[MACE-MPA-0 (machine-learned potential)] Co5AgCu2 [Pm] (remark: without LO-TO splitting): top optical phonon = 260 cm⁻¹
[DFT (PBEsol)] TiNF [F-43m, cubic], constrained to the HfNF lattice (remark: without LO-TO splitting): top optical phonon = 413 cm⁻¹
[DFT (PBEsol)] GaAlAsSb [R3m, rhombohedral], under +4.5% shear between [0001] and [1-100] (remark: without LO-TO splitting): top optical phonon = 351 cm⁻¹
[BLYP] SrBi2O6 [P-31m], -3% uniaxial strain along [0001] (remark: without LO-TO splitting): top optical phonon = 505 cm⁻¹
[non-SCC DFTB (tight binding)] SiO2 [P6322], at 6 GPa (remark: without LO-TO splitting): top optical phonon = 1302 cm⁻¹ [expt.: SiO2 (rutile (stishovite), P42/mnm) at ambient pressure: highest zone-centre phonon = 967 cm⁻¹ (Raman scattering)]
[DFT (PBE)] TaIr2Ag [Fm-3m] (remark: without LO-TO splitting): top optical phonon = 189 cm⁻¹
[MACE-MPA-0 (machine-learned potential)] Pb₂TiSnO₆ [P4/mmm, tetragonal] (remark: without LO-TO splitting): top optical phonon = 704 cm⁻¹
[rev-vdW-DF2] Sn₂CGe [Pm, monoclinic] (remark: without LO-TO splitting): top optical phonon = 807 cm⁻¹